Calculated properties

Q: What does DFT (PBEsol) give for AlB2-type scandium diboride (-1.5% uniaxial strain along [1-100])?
A: The volume per atom is 9.7 Å^3/atom.
Measurements on unstrained ScB2 (P6/mmm) find a volume of 10.08 Å³/atom (diffraction).

Task: estimate the PET-MAD-S 1.6 (machine-learned potential) result for ordered Zr$_{0.5}$Hf$_{0.5}$O$_2$ (P$\bar{4}$m2, #115) (-1% biaxial strain in the (001) plane).
Answer: volume per atom 11.0 Å^3/atom

Task: estimate the r2SCAN meta-GGA result for Zn2SSe (P3m1).
Answer: volume per atom 21.1 Å^3/atom

Q: What does DFT (PBE) give for ordered Sn$_{0.1}$Si$_{0.4}$Ge$_{0.5}$ (R3m, #160)?
A: The volume per atom is 23.5 Å^3/atom.

Q: What does GFN1-xTB (tight binding) give for B$_2$NP (P3m1, #156)?
A: The volume per atom is 10.0 Å^3/atom.

Q: What does DFT-LDA give for 2H-CuGaO2 (P63/mmc)?
A: The volume per atom is 10.6 Å^3/atom.
Experimentally, CuGaO2 (R-3m) has a volume of 11.32 Å³/atom (diffraction).

Task: estimate the DFT (PBEsol) result for InBN$_2$ (P3m1, #156).
Answer: volume per atom 10.3 Å^3/atom

Q: What does DFT-LDA give for Zr2Ni (I4/mcm)?
A: The volume per atom is 17.2 Å^3/atom.
Experimentally, it has a volume of 18.32 Å³/atom (diffraction).

Q: What does PET-OMat-S (machine-learned potential) give for Pb$_3$ZrTi$_2$O$_9$ (Pmm2, #25) (+1.6% biaxial strain in the (001) plane)?
A: The volume per atom is 14.1 Å^3/atom.

Task: estimate the r2SCAN meta-GGA result for ordered PbSi$_{0.5}$Ge$_{1.5}$ (P3m1, #156).
Answer: volume per atom 28.0 Å^3/atom

Task: estimate the DFT-LDA result for Cu$_3$Mg (P$\bar{3}$m1, #164) (at 2 GPa).
Answer: volume per atom 12.4 Å^3/atom

Q: What does PET-OMAD-S (machine-learned potential) give for hexagonal diamond silicon (P6$_3$/mmc, #194)?
A: The volume per atom is 20.0 Å^3/atom.
Experiment gives Si (Fd-3m) a volume of 20.02 Å³/atom (diffraction).

Task: estimate the EAM (force field) result for bcc iron.
Answer: volume per atom 11.8 Å^3/atom
Experimentally, it has a volume of 11.73 Å³/atom (diffraction).

Q: What does DFT (PBE) give for ordered Ta$_{0.5}$Nb$_{0.5}$WC$_2$ (P2/m, #10)?
A: The volume per atom is 10.9 Å^3/atom.

Task: estimate the DFT (PBEsol) result for ordered Sn$_{0.25}$Si$_{0.75}$ (R3m, #160) (+1.5% biaxial strain in the (0001) plane).
Answer: volume per atom 23.9 Å^3/atom

Q: What does r2SCAN meta-GGA give for trisodium vanadate (I$\bar{4}$2m, #121)?
A: The volume per atom is 14.7 Å^3/atom.

Q: What does DFT (PBEsol) give for B$_3$NPAs (P3m1, #156)?
A: The volume per atom is 10.4 Å^3/atom.

Task: estimate the DFT (PBEsol) result for thallium(I) carbonate (C2/m, #12) (+1.5% biaxial strain in the (010) plane).
Answer: volume per atom 17.2 Å^3/atom

Task: estimate the PET-MAD-S 1.6+D3(BJ) (machine-learned potential) result for ordered YSc$_{0.5}$In$_{0.5}$N$_2$ (C2/m, #12) (-1.2% uniaxial strain along [001]).
Answer: volume per atom 13.1 Å^3/atom

Task: estimate the DFT (PBEsol) result for Pb4SSeTe2 (Pmm2) (-0.8% biaxial strain in the (010) plane).
Answer: volume per atom 29.7 Å^3/atom

Task: estimate the DFT-LDA result for HCoS2 (Cmcm).
Answer: volume per atom 13.1 Å^3/atom

Q: What does DFT (PBE) give for MnCo$_3$ (Pm$\bar{3}$m, #221) (remark: doubtful)?
A: The volume per atom is 10.3 Å^3/atom.

Task: estimate the DFT (PBE) result for LiBaGaF$_6$ (P$\bar{3}$1m, #162).
Answer: volume per atom 15.7 Å^3/atom

Q: What does DFT (PBEsol) give for ordered Zn$_3$P$_{1.5}$As$_{0.5}$ (R$\bar{3}$m, #166)?
A: The volume per atom is 18.3 Å^3/atom.